Calculations on Pr₂FeRuSi₂ (P4̄m2, No. 115) with DFT (r2SCAN) yield a volume of 20 Å³/atom.
With DFT (r2SCAN), we obtain for cubic BAs (F-43m) a bulk modulus of 141 GPa. Experimentally, it has a bulk modulus of 148 GPa (zinc blende).
Calculations on AgAuTeS₃ (P2₁/m, No. 11) with r2SCANh yield a computed least direct gap of 1.41 eV, a computed band gap with spin-orbit coupling of 0.64 eV, a density of 6.22 g/cm³ and an energy above competing phases of 23 meV/atom.
With the study of adsorption in HSE06 (starting from r2SCAN's structures), we obtain for the (001) surface of Nb4N5 (I4/m) an adsorption energy of H by HSE06 of -0.13 eV.
With DFT-PBEsol, we obtain for Zr7Pd16Ga8Sb (Fm-3m) a bulk modulus of 155 GPa.
Calculations on As₂TeS₆ (C2/m, No. 12) with r2SCAN+D4 yield a shear modulus of 18 GPa and a Young's modulus of 47 GPa.
With r2SCAN+rVV10, we obtain for a (112)-oriented surface of CaZn₂Al₂ (I4/mmm, No. 139) a surface energy of 1.2 J/m2.
With DFT (r2SCAN), we obtain for ordered Fe₃Sn₀.₅Si₀.₅ (P4/mmm, No. 123) a largest atomic moment of 2.76 μB, a magnetisation of 1.74 T, a size of the spin polarisation at Fermi level of 45 % and a lead of parallel spins over the best other order of 43 meV per magnetic atom.
With hybrid DFT (HSE06), we obtain for Cu12Sb3AsS16 (Amm2) a computed band gap of 0.9 eV.
With DFT (r2SCAN), we obtain for ordered Mg₀.₈Cd₀.₂Te (I4̄, No. 82) a shear modulus of 14 GPa and a Young's modulus of 37 GPa.
With DFT (r2SCAN), we obtain for Y₇RhPd₄₀Sn₈ (I4/mmm, No. 139) a formation energy of -0.6 eV/atom.
With DFT (r2SCAN), we obtain for In₃₆TcTe₁₈Se₁₇ (P3m1, No. 156) a bulk modulus of 21 GPa.